Computed values

Crystal	Space group	System	Theory	Remark	Result	expt.
RhPd	P4/mmm	in the unit cell of CoPd	revPBE	-	density of states within about 0.2 eV of the Fermi level 1.510 states/eV per atom; mean Fermi velocity 3.987 10⁵ m/s	-
Pt2Ni2GeSi3	P4mm	-1% biaxial strain in the (001) plane	LDA	-	density of states within about 0.2 eV of the Fermi level 0.282 states/eV per atom	-
LiLaBi2	P4/nmm	uniaxial [110] strain of +1.5%	PET-OMat-S (machine-learned potential)	-	volume 28.8 Å³/atom	-
Al4GeSiS10	Pmn21	(001)-plane biaxial strain: +0.8%	HSE06@PBE	-	theoretical band gap 2.94 eV	-
W6PtAl	Pm-3	+1.5% biaxial strain parallel to (001), zero out-of-plane strain	revPBE	-	density of states within about 0.2 eV of the Fermi level 0.454 states/eV per atom	-
NiAs-type CrSb	-	uniaxial [11-20] strain of +2%	PBE	-	lattice constant c 5.856 Å; density 6.952 g/cm³; mean distance to the nearest neighbour 2.749 Å; shortest distance from Cr to its first shell of neighbours 2.749 Å; longest distance from Cr to its first shell of neighbours 2.928 Å; mean transverse strain -0.608 %	unstrained CrSb (NiAs type, P63/mmc): a = 4.13, c = 5.45 Å; unstrained CrSb (P63/mmc): density 7.11 g/cm³
Ta5Ti2Ru7	P4/mmm	+1.5% biaxial strain parallel to (001), zero out-of-plane strain	PET-OMat-S (machine-learned potential)	-	energy relative to the unstrained cell 10.58 meV/atom; mean in-plane stress, positive in tension 7.009 GPa	-
ScN	P63/mmc	-	HSE06	-	theoretical smallest direct gap 1.066 eV	ScN (rock-salt, Fm-3m): smallest direct gap 2.1 eV
Ge4S2SeTe	Pm	(001)-plane biaxial strain: +2%	LDA	-	theoretical smallest direct gap 0.450 eV	-
RbLiF2	C2/c	uniaxial [100] strain of +1.6%	PBEsol	-	energy relative to the unstrained cell 0.612 meV/atom; uniaxial stress, positive in tension 0.795 GPa	-
alpha-Mg3Sb2	-	-2.25% biaxial strain parallel to (0001), zero out-of-plane strain	PBEsol	-	theoretical band gap 0.21 eV	unstrained Mg3Sb2 (hexagonal, P-3m1): band gap 0.82 eV
KCdSb	P4/nmm	(001)-plane biaxial strain: +3%	PBEsol	-	mean in-plane stress, positive in tension 1.363 GPa	-
Pb2TiMnO6	P4/mmm	(001)-plane biaxial strain: -2%	MACE-MPA-0 (machine-learned potential)	-	energy relative to the unstrained cell 8.915 meV/atom; mean in-plane stress, positive in tension -5.954 GPa	-
PbSi3	R3m	-	SevenNet-0 (machine-learned potential)	doubtful: it relaxed to a cell whose proportions differ from the given one's by over 8%	lowest optical phonon at the zone centre (negative if imaginary) 59.44 cm⁻¹	-
Pb2Bi	P6/mmm	-	SevenNet-0 (machine-learned potential)	-	volume 32.0 Å³/atom	-
SnBi2Te4	I-4m2	-	PBE	-	formation energy -0.14 eV/atom	SnBi2Te4 (R-3m): formation enthalpy -170.5 kJ/mol (298 K, EMF)
Ge3S4Se2	P-3m1	-	LDA	-	density of states within about 0.2 eV of the Fermi level 0.156 states/eV per atom	-
Fe	Fm-3m	-	PBE	doubtful	density of states within about 0.2 eV of the Fermi level 1.736 states/eV per atom; mean Fermi velocity 3.556 10⁵ m/s; shear modulus (Hill average) 173.6 GPa; Young's modulus (Hill average) 432.8 GPa; elastic constant C11 426.7 GPa; elastic constant C12 213.5 GPa	Fe (Im-3m): shear modulus 83 GPa (298 K), Young's modulus 197 GPa (298 K)
Ag3YBr6	Fm-3m	on the lattice of Na3YBr6	r2SCAN	-	hole mass (harmonic mean over directions) 0.691 m_e	-
monoclinic HfMo2O8	C2/c	(001)-plane biaxial strain: +2%	PBEsol	-	lattice constant a 11.71 Å; lattice constant b 7.926 Å; lattice constant c 7.404 Å; density 5.774 g/cm³; mean distance to the nearest neighbour 1.831 Å; shortest distance from O to its first shell of neighbours 1.689 Å	HfMo2O8 (C2/c): a = 11.414, b = 7.91, c = 7.439 Å (powder X-ray diffraction, on the paper's own axes)
PdNiSi2	P4mm	-	r2SCAN	-	density of states within about 0.2 eV of the Fermi level 0.267 states/eV per atom; mean Fermi velocity 6.515 10⁵ m/s	-
WMoS4	P-6m2	-	PBE0	-	theoretical smallest direct gap 2.800 eV	Mo0.5W0.5S2 (alloy, 2H, P63/mmc): smallest direct gap 1.94 eV (80 K, reflectance spectroscopy)
WSSe	-	sheet, +1% biaxial strain in its plane	HSE06	-	theoretical smallest direct gap 2.028 eV	-
MoPtNi	Imm2	-	PBEsol	-	formation energy -0.27 eV/atom	-
In6CrO12	R-3	-	PBEsol+U	-	hole mass (harmonic mean over directions) 7.060 m_e	-
WMo3S8	Pmm2	-	r2SCAN+rVV10	-	theoretical smallest direct gap 1.589 eV	-
Sn2GeSiO8	I-4	-	PBE	-	lattice constant a 4.791 Å; lattice constant c 10.95 Å; density 6.159 g/cm³; mean distance to the nearest neighbour 1.798 Å	-
beta-NaS	P63/mmc	(11-20)-plane biaxial strain: +3%	GW (G0W0@PBEsol)	-	theoretical band gap 2.67 eV	-
La2VMoN4	P-6m2	(0001)-plane biaxial strain: +2%	PBEsol	-	lattice constant a 3.127 Å; lattice constant c 11.69 Å; density 8.061 g/cm³; mean distance to the nearest neighbour 2.229 Å; shortest distance from N to its first shell of neighbours 2.132 Å; longest distance from N to its first shell of neighbours 2.571 Å	-
rock-salt PbSe	Fm-3m	-	WC	-	volume 28.4 Å³/atom	volume 28.67 Å³/atom (298 K, diffraction)
γ-Si3N4	Fd-3m	P = 8 GPa	PBE	doubtful	hole mass (harmonic mean over directions) 0.768 m_e	-
MnTaNbO6	P42nm	-	PBEsol	-	net magnetic moment 0.56 μB/atom	-